Simulation summary

formula; symmetry; system; theory; remark; result; observed
Ba2Zn2OSe2F2; I4/mmm; -; HSE; -; mean atomic volume 19.4 Å³/atom; -
ScAgGa; P-6m2; -; r²SCAN; -; "density of states N(E) averaged over approximately EF ± 0.2 eV 0.660 states/eV per atom; average electron speed at the Fermi level 4.420 10⁵ m/s; ħω_p (directional average) 5.019 eV; ωp (basal plane) 4.005 eV; c-axis Drude plasma frequency 6.596 eV; orientation-averaged ρλ product 10.89 10⁻¹⁶ Ω m²"; -
rhombohedral In₂Ga₃P₄Sb; R3m; -1.6% biaxial strain in the (0001) plane; SOGGA; without LO-TO splitting; ω_max(Γ) 372 cm⁻¹; -
triclinic CsRbHOCl; P1; -; HISS; -; mean atomic volume 28.0 Å³/atom; -
rhombohedral In₄As₃Sb; R3m; -0.5% biaxial strain in the (0001) plane; N12; -; mean atomic volume 29.5 Å³/atom; -
orthorhombic MgAlInS₄; P222; -; GGA-PBEsol; -; "hole effective mass (harmonic mean over directions) 1.217 m₀; G_VRH 18.90 GPa; Young's modulus E in the Hill approximation 49.28 GPa; maximum zone-centre phonon frequency ω_max of the modelled cell 456.7 cm⁻¹; alloy formation enthalpy from the P-42m parent compounds MgIn₂S₄ and MgAl₂S₄ -4.671 meV/atom; isotropic Poisson ratio (VRH) 0.303"; -
HfTi3Sn8; P422; -; GGA-PBEsol; -; formation energy per atom -0.27 eV per atom; -
rhombohedral KBa₂InBr₆; R3; -; r²SCAN; -; mean atomic volume 42.7 Å³/atom; -
tetragonal Ru₂Ga₃; I4/mmm; on the lattice of Ru2Al3; r²SCAN; -; "phonon contribution to the basal-plane electrical resistivity at 300 K 18.03 uOhm cm; phonon-induced electrical resistivity in the c direction at 300 K 42.35 uOhm cm; λep 0.423; 300 K electron mean free path 7.225 nm"; -
monoclinic SnMoS₄; Cm; -; optPBE-vdW; -; mean atomic volume 21.6 Å³/atom; -
L12 TiIr₃; -; at 2 GPa; GGA-PBEsol; -; mean atomic volume 14.0 Å³/atom; TiIr3 (Pm-3m) at ambient pressure: volume 14.21 Å³/atom (diffraction)
Y2Au3Si; R-3m; -; r²SCAN; -; mean atomic volume 19.9 Å³/atom; -